DFT results

Formula	Space group	Case	Theory	Remark	Result	measured
Pr4SbSe3	Cmmm	-	r2SCAN+rVV10	100% if the elements aren't told apart	Wulff area fraction of the main facet family 67 %	-
Mg$_{7}$CdZn$_{4}$O$_{12}$	P3m1, no. 156	-	r2SCANh	-	bandgap calculated with spin–orbit coupling (SOC) 3.82 eV; theoretical density 5.24 g/cm3; E$_{hull}$ (compound itself excluded from the hull) 67 meV atom⁻¹	-
pyrophanite (MnTiO$_{3}$)	-	-	r2SCAN+U	-	ΔH$_{f}$ -2.84 eV/atom	formation enthalpy = -1355.6 kJ/mol (298 K)
ZrGa2	Cmmm	-	r²SCAN	-	atomic volume 17.7 Å3/atom	volume = 17.69 Å³/atom (diffraction)
Ca$_{7}$Ir$_{16}$VO$_{48}$	P1, no. 1	-	HSE	-	computed band gap E$_{g}$ 1.07 eV	-
Mg$_{3}$ZnV$_{16}$O$_{36}$	P1, no. 1	-	r2SCAN+U	the magnetic order is undecided	maximum on-site magnetic moment 0.72 Bohr magnetons; magnetisation μ$_{0M}$ 0.00 T	-
TaNi$_{2}$ (110)	I4/mmm, no. 139	-	RPBE	-	oxygen adsorption energy calculated with the RPBE functional -0.796 eV; DFT-RPBE OOH adsorption energy 2.36 eV; relative adsorption energy E$_{ad}$(O) − E$_{ad}$(OOH) at the RPBE level -3.15 eV	-
CaNbO$_{4}$ (110)	P$\bar{1}$, no. 2	-	DD-RSH-CAM, as a correction to r2SCAN+rVV10	-	ionisation energy (DD-RSH-CAM) 8.34 eV; E$_{vac}$ − E$_{CBM}$ (DD-RSH-CAM) 1.97 eV	-
clinopyroxene CaZnGe2O6	C2/c	-	G0W0 from r2SCAN	-	computed E$_{g}$,dir − E$_{g}$ (G0W0, no excitonic effects) 0.18 eV	-
BiNbO4	P-1	(012) surface	r²SCAN	-	γ$_{surf}$ 0.65 J/m2	-
Mg2GeO4	Fd-3m	-	HSE	-	computed smallest direct band-gap energy E$_{g}$,dir 5.19 eV	Mg2GeO4 (spinel, Fd-3m): optical gap = 5.1 eV (film, spectroscopic ellipsometry)
In$_{2}$TeS$_{4}$	I4/m, no. 87	-	r²SCAN	-	net spin moment 0.00 μB per atom	-
LaYO$_{2}$	R$\bar{3}$m, no. 166	-	r²SCAN	-	atomic volume 21.0 Å3/atom	-
WC-type NbN	P-6m2	-	GGA-PBEsol	-	theoretical density 8.33 g/cm3; total density of states (TDOS) at E$_{F}$ 0.11 per eV per atom	NbN (cubic, Fm-3m): density = 8.47 g/cm³ (298 K)
Ta11Ru4	P42/mnm	-	r²SCAN	-	atomic volume 16.9 Å3/atom	-
Hf$_{3}$AlC$_{2}$ MAX phase	-	-	r²SCAN	-	ΔH$_{f}$ -0.91 eV/atom	-
InAl2As3	Cc	(33-1) surface	r2SCAN+rVV10	-	γ$_{surf}$ 0.88 J/m2	-
Sc$_{2}$Mn$_{3}$Ir (110)	C2/m, no. 12	-	r²SCAN	-	γ$_{surf}$ 1.87 J/m2	-
CaMg$_{2}$As$_{2}$	P$\bar{3}$m1, no. 164	-	r²SCAN	-	ΔH$_{f}$ -1.14 eV/atom	-
CaLaCrVO$_{6}$	Pc, no. 7	-	HSE	-	computed smallest direct band-gap energy E$_{g}$,dir 2.81 eV	-
sillenite-type Bi$_{12}$GeO$_{20}$	-	-	HSEsol	-	computed band gap E$_{g}$ 3.57 eV	optical gap = 3.0 eV (absorption edge, approximate)
La$_{2}$Ni$_{2}$In	P4/mbm, no. 127	-	r2SCAN+rVV10	-	net spin moment 0.00 μB per atom	-
BiAuO$_{2}$	C2/c, no. 15	-	r²SCAN	-	ΔH$_{f}$ -0.77 eV/atom	-
Zr$_{2}$AlN MAX phase (10$\bar{1}$1)	-	-	r²SCAN	-	vacuum work function 3.86 eV	-